DFT results

AuAg2CuIn in R3m by r²SCAN -> volume 17.5 Å³ per atom
ordered SnS0.25Se0.25Te0.5 in Pm, -0.8% (001) biaxial strain by r²SCAN -> volume 30.3 Å³ per atom
InAlO3 in R-3c by GGA-PBE -> mean electron effective mass 0.28 electron masses
SiO2 in C2, +2% (001) biaxial strain by GGA-PBE -> calculated smallest direct gap 5.472 eV [measured: unstrained SiO2 (P42/mnm): optical gap 8.75 eV (single crystal, 290 K, optical absorption threshold)]
ordered Mg0.5Zn0.5GeO3 in R3, -1.2% strain applied along the [11-20] axis by GGA-PBEsol -> hole mass (harmonic mean over directions) 2.203 m_e, energy relative to the unstrained cell 1.312 meV/atom, uniaxial stress, positive in tension -3.295 GPa
Sc2Ge2Te5 in P-3m1 by HSE -> calculated smallest direct gap 1.060 eV
Cs2LiSbBr6 in Amm2, +1.5% [001]/[100] shear strain by HSE -> calculated band gap 0.94 eV
Ti3Ta2Ru4Cu in P4mm by LDA -> density of states within about 0.2 eV of the Fermi level 0.477 states/eV per atom
NbWMo2Se8 in Imm2, -1.5% biaxial strain in the (010) plane by PBE+D3(BJ) -> calculated band gap 0.00 eV
SiGe in Pmm2, +2.4% biaxial strain in the (001) plane by Tersoff (force field) (remark: without LO-TO splitting) -> highest zone-center phonon frequency 483 cm⁻¹ [measured: Si0.5Ge0.5 (diamond-type random alloy, Fd-3m): highest zone-centre phonon 490 cm⁻¹ (film, 300 K, Raman scattering)]
GeSi5 in P3m1, +2% strain along [0001], no Poisson relaxation by HSE06@PBE -> calculated band gap 1.08 eV
In2SeS in P-3m1, +1% biaxial strain in the (0001) plane by HSE06@PBE -> calculated band gap 1.08 eV